| Formula | Symmetry | Theory | Result | lab value |
|---|---|---|---|---|
| thortveitite-type lutetium pyrosilicate | - | PBE0 | E_g (PBE0) 7.28 eV | optical gap 7.15 eV (10 K, exciton peak in synchrotron VUV luminescence excitation) |
| CsZnCl3 | Pm-3m | evGW0 | computed band gap 3.98 eV | - |
| FeCuBr4 | P-42c, no. 112 | r2SCAN+U+rVV10 | cell volume per atom 27.8 Å^3/atom | - |
| SnPtY | F-43m, no. 216 | r2SCAN meta-GGA | cell volume per atom 24.2 Å^3/atom | - |
| Fe2Tl3Cl9 | P-3m1, no. 164 | r2SCAN+U+rVV10 | crystal density 5.04 g cm⁻³; energy relative to the most stable decomposition products -12 meV atom⁻¹ | - |
| LiMn2Ge | Cmcm | r2SCAN meta-GGA | maximum spin polarization of the current over all directions 78 %; largest altermagnetic splitting between spin-up and spin-down bands 1.32 eV; mean altermagnetic band splitting 0.416 eV; energy gain of the most stable altermagnetic configuration over the lowest non-altermagnetic one 118.7 meV per magnetic atom | - |
| AgBi2VO6 | Cc | r2SCAN meta-GGA | shear modulus 20.7 GPa; E 55 GPa | - |
| TiCsCl4 | P4/mmm, no. 123 | r2SCAN linear response | spin-wave bandwidth (linear response) 71 meV; Weiss constant θ from linear-response J_ij -134 K; magnon velocity from linear response 37.2 km/s; mean-field Néel temperature T_N from linear-response theory 131 K | - |